Simulation summary

formula & space group & case & theory & result & experiment \\
\hline
ordered In$_{0.75}$Ga$_{0.25}$Te & P3m1 & +2% biaxial strain in the (0001) plane & PBE+D3(BJ) & lattice constant a 4.335 Å; lattice constant c 17.15 Å; density 5.501 g/cm³; mean distance to the nearest neighbour 2.774 Å; shortest distance from Ga to its first shell of neighbours 2.630 Å; longest distance from Ga to its first shell of neighbours 2.762 Å & - \\
Al$_{2}$CoNi$_{2}$Ti & Amm2 & - & r2SCAN & lattice constant a 4.058 Å; lattice constant b 4.049 Å; lattice constant c 9.006 Å; density 6.242 g/cm³; mean distance to the nearest neighbour 2.419 Å; shortest distance from Ti to its first shell of neighbours 2.455 Å & - \\
O$_{9}$Pb$_{3}$SnTi$_{2}$ & Cm & - & LDA & lattice constant a 9.797 Å; lattice constant b 5.554 Å; lattice constant c 6.842 Å; density 8.743 g/cm³; mean distance to the nearest neighbour 2.014 Å; β of the conventional cell 90.99 ° & - \\
Cs2PdC2 & P-3m1 & - & PBE & lattice constant a 5.740 Å; lattice constant c 5.307 Å; density 4.345 g/cm³; mean distance to the nearest neighbour 2.257 Å; shortest distance from Pd to its first shell of neighbours 2.018 Å; longest distance from Pd to its first shell of neighbours 2.018 Å & a = 5.633 Å (X-ray powder diffraction) \\
Co$_{3}$Ir & Pm-3m & - & PBEsol & lattice constant a 3.573 Å & - \\
Ba$_{3}$S$_{6}$W & Fm-3m & at 1.5 GPa & PBE & lattice constant a 10.44 Å; density 4.597 g/cm³; mean distance to the nearest neighbour 2.679 Å; shortest distance from W to its first shell of neighbours 2.362 Å; longest distance from W to its first shell of neighbours 2.362 Å; change in volume -2.856 % & - \\
MgZn3O4 & P3m1 & -2.4% biaxial strain in the (11-20) plane & PBEsol & lattice constant a 3.217 Å; lattice constant c 20.23 Å; density 5.083 g/cm³; mean distance to the nearest neighbour 1.961 Å; shortest distance from Zn to its first shell of neighbours 1.963 Å; longest distance from Zn to its first shell of neighbours 1.980 Å & - \\
Mo3ReS8 & P-6m2 & at 0.5 GPa & PBE+D3(BJ) & lattice constant a 3.140 Å; lattice constant c 23.83 Å; density 5.962 g/cm³; mean distance to the nearest neighbour 2.397 Å; shortest distance from Re to its first shell of neighbours 2.395 Å; longest distance from Re to its first shell of neighbours 2.395 Å & - \\
Pb$_{2}$SnSr & P4/mmm & at 0.5 GPa & r2SCAN & lattice constant a 4.938 Å; lattice constant c 4.938 Å; density 8.563 g/cm³; mean distance to the nearest neighbour 3.491 Å & - \\
CdI2-type magnesium diiodide & - & +0.8% biaxial strain in the (0001) plane & r2SCAN+D3(BJ) & lattice constant a 4.187 Å; lattice constant c 6.871 Å; density 4.427 g/cm³; mean distance to the nearest neighbour 2.930 Å; shortest distance from Mg to its first shell of neighbours 2.930 Å; longest distance from Mg to its first shell of neighbours 2.930 Å & unstrained MgI2 (CdI2 type, P-3m1): a = 4.14 Å; unstrained MgI2 (hexagonal, P-3m1): density 4.43 g/cm³ \\
gallium monoselenide & - & nanosheet & PBEsol & lattice constant a 3.741 Å; mean distance to the nearest neighbour 2.445 Å; height between the outermost atoms 4.783 Å & - \\
PtSeTe & P3m1 & - & rev-vdW-DF2 & lattice constant a 3.941 Å; lattice constant c 5.046 Å; density 9.826 g/cm³; mean distance to the nearest neighbour 2.625 Å & - \\
Ba4Co2In2O9 & Fmmm & - & PBE+U & lattice constant a 8.441 Å; lattice constant b 8.610 Å; lattice constant c 16.00 Å & - \\
Al$_{4}$CoGd & Pmma & - & PBE+U & lattice constant a 7.637 Å; lattice constant b 4.001 Å; lattice constant c 6.782 Å & - \\
AgBrHgI & P3m1 & at 3 GPa & PBE+D3(BJ) & lattice constant a 3.968 Å; lattice constant c 23.40 Å; density 8.044 g/cm³; mean distance to the nearest neighbour 2.846 Å; shortest distance from Hg to its first shell of neighbours 2.851 Å; longest distance from Hg to its first shell of neighbours 3.496 Å & - \\
MgMn$_{6}$Sn$_{6}$ & P6/mmm & - & PBE & lattice constant a 5.444 Å; lattice constant c 8.965 Å & a = 5.517, c = 9.032 Å (powder, X-ray diffraction) \\